Simulation summary

SrCaPt3Zn (R3m), uniaxially strained by +1.5% along [1-100] / HSE / theoretical Eg: 0.00 eV
RbLi2BiBr3Cl3 (P1), -1% (100) biaxial strain / LDA / theoretical Eg: 3.39 eV
MgCdSSe (P3m1), +3% (0001) biaxial strain / GW (G0W0 from r2SCAN) / theoretical Eg: 2.59 eV
GaAlPSb (Pmm2) / SCAN0 / theoretical Eg: 1.72 eV
ScIn3O4Cl2Br2 (Fmm2) / SCAN+rVV10 / theoretical Eg: 2.98 eV
Cs2NaLiZn2Se4 (C222) / optB88-vdW / theoretical Eg: 1.59 eV
Nb2Al (I4/mmm), fixed Nb2In cell / r2SCAN+SOC / theoretical Eg: 0.00 eV [experimental value: unstrained Nb2Al (phase not stated): band gap = 0 eV (metallic, no gap)]
CsClF6 (R-3m) / DD-RSH-CAM / theoretical Eg: 6.94 eV
MgZnO2 (I41/amd), -0.8% uniaxial strain along [001] / HSE / theoretical Eg: 3.78 eV [experimental value: MgZnO2 (alloy, P63mc): band gap = 4.5 eV (film)]
Li2PtO2 (Immm) / HSE / theoretical Eg: 3.52 eV
NbWSe2Te2 (P-6m2) / PBEsol+DMFT / theoretical Eg: 0.00 eV
KNa2POS3 (Cm), +4.5% biaxial strain in the (001) plane, other dimensions held / r²SCAN / theoretical Eg: 3.44 eV
Cd4Zn2Se5Te (P3m1), under 1 GPa / GGA-PBEsol / theoretical Eg: 0.00 eV
HfSiO4 (I4_1/amd) / HSE / theoretical Eg: 6.77 eV [experimental value: HfSiO4 (amorphous): band gap = 6.0 eV]
Sr2Li2MgO2Se2 (I4/mmm) / HSE / theoretical Eg: 3.94 eV
Sr2BaIn (P4mm) / HSE / theoretical Eg: 0.00 eV